First-principles data

## ZnS (P6_422, no. 181)
Stillinger-Weber (force field) results
remark: doubtful: it relaxed to a cell whose proportions differ from the given one's by over 8%
atomic volume: 19 A^3/atom
experimental value: ZnS (10-layer polytype, P63mc): volume 19.76 Å³/atom (diffraction)

## ordered Mg0.25Zn0.75Se (Pm-3m, no. 221)
DFT (LDA) results
formation energy: -0.6 eV/atom

## TiZrC2 (P4/mmm)
PET-OMAD-S (machine-learned potential) results
elastic constant C44: 115.5 GPa
Hill-averaged Poisson ratio: 0.233
longitudinal sound velocity v_l (polycrystalline): 8.379 km s⁻¹
polycrystalline transverse sound velocity: 4.943 km s⁻¹
θ_D from elastic constants: 724.3 K

## CuInF2Cl2 (P4mm, no. 99)
PBE+D3(BJ) results
formation energy: -1.3 eV/atom

## Nb4CN3 (Pmm2)
PET-MAD-S 1.6 (machine-learned potential) results
atomic volume: 11 A^3/atom

## theta-Al2O3 (C2/m), +0.8% uniaxial strain along [010]
DFT (LDA) results
largest O–ligand distance in the first coordination shell: 1.991 Å
mean lateral strain ε_lat: -0.178 %

## CsCl-type KBr, at 2 GPa
DFT (LDA) results
static k value: 6
experimental value: KBr (Fm-3m) at ambient pressure: static permittivity 4.88 (300 K)

## A7 Sb, +2.25% shear strain between [0001] and [1-100]
WC results
remark: doubtful: the k-mesh, or the interpolation on it, may be too coarse
density of states within about 0.2 eV of the Fermi energy: 0.091 states/eV per atom

## ScWPt2 (Amm2, no. 38)
DFT-PBEsol results
crystallographic density D_x: 15.86 g/cm3
average nearest-neighbor distance ⟨d_NN⟩: 2.673 Å
unit-cell parameter a: 4.479 Å
b: 2.837 Å
lattice constant c: 10.20 Å
avg. NN distance at the W site (9 neighbors): 2.770 Å

## AgO4I (I-42m, no. 121), +0.5% biaxial strain in the (001) plane
MACE-MPA-0+D3(BJ) (machine-learned potential) results
minimum optical phonon frequency ω_min at the Γ point (imaginary modes negative): 66.13 cm⁻¹

## ordered Mg0.4Zn0.6O (R3m, no. 160), -0.75% biaxial strain in the (11-20) plane
PBE+D3(BJ) results
calculated band gap: 1.2 eV
experimental value: Mg0.4Zn0.6O (alloy, wurtzite, P63mc): optical gap 4.35 eV (film, 298 K, approximate, excitonic absorption edge, barrier layers, optical transmittance)

## PtNi3Al4 (P4/mmm, no. 123), +5.4% shear strain between [001] and [110]
TPSS results
calculated band gap: 0.0 eV

## Mg2CdCaSe4 (Cm, no. 8), +3% biaxial strain in the (001) plane, other dimensions held
DFT-r2SCAN results
CBM effective mass: 0.21 mₑ

## ordered Sn0.2Si0.8 (C2, no. 5)
DFT-r2SCAN results
calculated band gap: 0.7 eV

## TiMo (Cmmm), at 12 GPa
DFT-PBE results
largest Ti–ligand distance in the first coordination shell: 3.113 Å
relative volume variation: -5.882 %

## Au4TiS4 (I-42m, no. 121)
PW91 results
density of states within about 0.2 eV of the Fermi energy: 0.045 states/eV per atom

## L12 Pt3Sn (Pm-3m)
DFT-PBEsol results
remark: doubtful: it includes the strain energy of another functional's geometry
formation energy: -0.4 eV/atom
experimental value: formation enthalpy -200 kJ/mol (give or take 0.022, at 298 K, by direct calorimetry)

## Cu2CdTiTe4 (I-42m), +0.5% uniaxial strain along [110]
DFT-PBEsol results
remark: doubtful: the gap is so narrow that the bands may be inverted
CBM effective mass: 0.71 mₑ

## t-ZrO2, +2% uniaxial strain along [100]
DFT-PBEsol results
calculated E_g (direct): 4.013 eV
experimental value: ZrO2 (tetragonal, P42/nmc): smallest direct gap 5.87 eV (film, nanostructure, 5 nm layers in Al2O3 nanolaminate, Al2O3 absorption subtracted, optical transmission and reflection)

## ordered Hg0.25Zn0.75Se0.5Te0.5 (P3m1, no. 156), +3% biaxial strain in the (0001) plane
PBEsol+U results
atomic volume: 27 A^3/atom

## TiCr3Al2C2 (P3m1, no. 156), +2.4% uniaxial strain along [11-20]
DFT-PBEsol results
unit-cell parameter a: 2.874 Å
lattice constant c: 12.74 Å
crystallographic density D_x: 5.066 g/cm3
average nearest-neighbor distance ⟨d_NN⟩: 2.130 Å
distance from aluminum to the closest atom in its first coordination shell: 2.637 Å
largest Al–ligand distance in the first coordination shell: 2.934 Å

## KAs4O6I (P6/mmm, no. 191), +1.5% biaxial strain in the (0001) plane
WC results
calculated band gap: 2.0 eV

## orthorhombic tridymite (SiO2) (C2221), +4.5% uniaxial strain along [010]
DFT-PBEsol results
remark: doubtful
harmonic mean of the directional hole effective masses: 2.354 mₑ

## TaMoSe4 (P-6m2, no. 187), +1.2% biaxial strain in the (0001) plane
rev-vdW-DF2 results
calculated band gap: 0.0 eV